Calculated properties

Task: estimate the r2SCAN+SOC result for Mo3N (P-6m2).
Answer: volume 13 Å³ per atom

Q: What does r2SCAN give for silver metavanadate (#167)?
A: The volume is 11 Å³ per atom.
When AgVO3 (C2/c) is measured, the volume is 14.08 Å³/atom (diffraction).

Q: What does rVV10 give for CuC2NH2Br (#2)?
A: The volume is 14 Å³ per atom.
As measured, CuC2NH2Br (P-1) has a volume of 13.89 Å³/atom (120 K, diffraction).

Q: What does r2SCAN give for CaGe2O5 (P-1) (-1% biaxial strain in the (100) plane)?
A: The volume is 11 Å³ per atom.
In the lab, unstrained CaGe2O5 (P-1) shows a volume of 11.35 Å³/atom (diffraction).

Q: What does r2SCAN give for ordered CdS0.75Te0.25 (#65)?
A: The volume is 22 Å³ per atom.

Q: What does HSE06 give for PdZn7 (#225)?
A: The volume is 14 Å³ per atom.

Q: What does HSE06 give for ordered Ta0.25Nb0.75B (#8)?
A: The volume is 11 Å³ per atom.

Q: What does HISS give for YScCSe (#187)?
A: The volume is 18 Å³ per atom.

Q: What does HISS+SOC give for TaCu2 (#194)?
A: The volume is 14 Å³ per atom.

Task: estimate the LDA result for Sc2IrCo (#225).
Answer: volume 15 Å³ per atom

Task: estimate the PBEsol result for Rb2FeBr4 (#139) (remark: not the ground state).
Answer: volume 32 Å³ per atom

Task: estimate the HSE06 result for SrGeP2O8 (C2/m).
Answer: volume 12 Å³ per atom
Experiment gives SrGeP2O8 (C2/c) a volume of 12.17 Å³/atom (293 K, diffraction).